DFT results

r2SCAN+rVV10 run on diholmium trisulfide [Immm, orthorhombic] finished: volume = 25.3 Å³ per atom
r2SCAN run on BiRhS [P213] finished: volume = 19.7 Å³ per atom
HSE06 run on antimony sesquioxide [Fd-3m, cubic] finished: theoretical least direct gap = 4.35 eV; vs observed: Sb2O3 (Pccn): band gap = 3.32 eV (powder, UV-Vis diffuse reflectance)
r2SCAN+rVV10 run on HfTe2Se [P2_1/m, monoclinic] finished: volume = 28.1 Å³ per atom
GW (G0W0 from r2SCAN) run on magnesium indium telluride [I-42m, tetragonal], start: r²SCAN finished: theoretical band gap = 1.71 eV
r2SCAN+rVV10 run on Na3AgS2 [Ibam, orthorhombic] finished: theoretical least direct gap = 2.92 eV
PBEsol run on RhBe2 [I4/mmm] finished: formation energy = -0.52 eV per atom
HSE06 run on Li3NbO4 [Pmn21] finished: volume = 11.2 Å³ per atom; vs observed: Li3NbO4 (C2/m): volume = 9.48 Å³/atom (300 K, diffraction)
r2SCAN run on calcium tantalum gallium silicate [P321, trigonal] finished: electronic permittivity = 3.28, lowest optical vibration at Γ = 47 cm⁻¹, highest vibration at Γ, with the longitudinal shift = 1038 cm⁻¹, mean frequency of the polar vibrations = 68 cm⁻¹
r2SCAN run on GaNbO3 [R-3, rhombohedral] finished: density = 4.22 g/cm³, cohesive energy = 5.76 eV/atom
r2SCAN run on LuIn3 [Pm-3m, cubic] finished: phonon-limited resistivity at 300 K = 12.1 μΩ cm; vs observed: resistivity = 13.6 μΩ cm (AuCu3 type, single crystal, 300 K, four-probe dc)
r2SCAN+rVV10 run on ScNiSn [Pnma, orthorhombic] finished: frequency of ⁴⁵Sc's highest NQR line = 0.93 MHz
r2SCAN+rVV10 run on Lu2ZnSe4 [Fd-3m, cubic] finished: lowest optical vibration at Γ = 47 cm⁻¹, top vibration frequency = 231 cm⁻¹
r2SCAN run on NaAgS [P4/nmm, tetragonal] (remark: without LO-TO splitting) finished: highest zone-center phonon = 253 cm⁻¹
a calculation of effective masses (r2SCAN on HSE06's structure, without spin-orbit coupling) run on tetragonal tungstia [P4/nmm, tetragonal] (remark: or more) finished: electron mass in the heaviest direction = 50 mₑ, hole mass in the heaviest direction = 50 mₑ; vs observed: WO3 (P21/c): electron mass = 0.9 m_e (298 K, approximate value)
r2SCAN+D4 run on Ho(NO3)3 [P2_1/c, monoclinic] (remark: 4f moments left out) finished: magnetic moment = 0.00 μB per atom